DFT results

GaAl2Sb3 in P3m1 was studied in GW (G₀W₀@PBE), where its theoretical electronic band gap equals 1.0 eV.
cubic Cu₂Se in Pn3̄m was studied in hybrid DFT (HSE06), where its theoretical electronic band gap equals 2.5 eV. Experimentally, Cu2Se (phase not stated) has a band gap of 1.2 eV.
Within WC, rhombohedral TiSn₃Se₈ in R3̄m is found to have a theoretical electronic band gap of 0.0 eV.
orthorhombic K₂SrCdSb₂ in Pmc2₁ was studied in DFT (r2SCAN), where its theoretical electronic band gap equals 0.7 eV.
Within PBE0@PBE, rhombohedral WSeTe in R3m is found to have a theoretical electronic band gap of 1.8 eV.
tetragonal BaTiO₃ in P4mm (-1% biaxial strain in the (100) plane) was studied in DFT (r2SCAN), where its theoretical electronic band gap equals 2.2 eV. Experiment gives unstrained BaTiO3 (perovskite, P4mm) a band gap of 3.3 eV (approximate).
AgInCl4 in C2/m (+1.5% biaxial strain in the (100) plane) was studied in hybrid DFT (HSE06), where its theoretical electronic band gap equals 2.6 eV.
orthorhombic Hf₂Ti₂TaN₅ in Imm2 was studied in DFT (PBEsol), where its theoretical electronic band gap equals 0.0 eV.
Within mBJ, monoclinic Li₂CO₃ is found to have a theoretical electronic band gap of 7.6 eV. Experiment gives Li2CO3 (C2/c) an optical gap of 7.5 eV (roughly, between 7.1 and 7.6 eV by the onset's assumed shape, at 295 K, by reflection electron energy loss spectroscopy).
rhombohedral Cu₂HfGeO₆ in R3 (at 4 GPa) was studied in DFT (PBEsol), where its theoretical electronic band gap equals 0.0 eV.
hexagonal ordered W₀.₇₅Mo₀.₂₅S₂ in P6̄m2 was studied in GW (G₀W₀@PBE), where its theoretical electronic band gap equals 1.4 eV. Measurements on W0.75Mo0.25S2 (alloy, P63/mmc) find a band gap of 2.27 eV (1 layer, 300 K, scanning tunnelling spectroscopy).
tetragonal Al₂GaAs₃ in I4̄m2 (+3% biaxial strain in the (110) plane, other dimensions held) was studied in HSE06@PBE, where its theoretical electronic band gap equals 1.7 eV.
rhombohedral ordered Sc₀.₅Ga₀.₅N in R3̄m was studied in WC, where its theoretical electronic band gap equals 0.8 eV.
TlCl in Fm-3m (+1.5% uniaxial strain along [001]) was studied in GW (G₀W₀@PBE), where its theoretical electronic band gap equals 4.0 eV. As measured, unstrained TlCl (cubic, Pm-3m) has a band gap of 3.2 eV.
Within DFT (r2SCAN), tetragonal LaCa in P4/mmm is found to have a theoretical electronic band gap of 0.0 eV.
trigonal Sn₄Pb₉Si₃ in P3m1 was studied in MS2, where its theoretical electronic band gap equals 0.0 eV.